| compound | space group | experimental value | functional | longitudinal speed of sound [km/s] | transverse speed of sound [km/s] | Debye temperature [K] |
|---|---|---|---|---|---|---|
| tetragonal Ti₂Na₂Sb₂O | #139 | Debye temperature = 209 K (calorimetric, low-temperature heat capacity fit) | PBE+D3 | 4.51 | 2.39 | 290 |
| YAB (YAl₃B₄O₁₂) | #155 | Debye temperature = 820 K (calorimetric, approximate, from specific heat at 1.5-25 K) | BLYP | 9.02 | 4.85 | 755 |
| rock-salt TiN | #225 | longitudinal speed of sound = 9.4 km/s (Brillouin scattering), transverse speed of sound = 5.72 km/s (Brillouin scattering), Debye temperature = 636 K (B1, calorimetric, computed per mole of metal atoms, not per mole of all atoms, low-temperature specific heat) | rVV10 | 9.85 | 5.85 | 900 |
| 1T-CrTe₂ | #164 | - | optB88-vdW | 3.07 | 1.63 | 179 |
| Eu | Im-3m | Eu (phase not stated): Debye temperature = 118 K (low-temperature limit (0 K)) | rev-vdW-DF2 | 2.12 | 1.22 | 111 |
| cubic Bi₄Pd₃Ce₃ | #220 | - | r2SCAN+D4 | 3.25 | 1.64 | 186 |
| Co3Sn2S2 | R-3m | - | BEEF-vdW | 4.83 | 2.76 | 360 |
| YB6 | Pm-3m | Debye temperature = 570 K (diffraction, x-ray) | revPBE | 8.56 | 4.53 | 630 |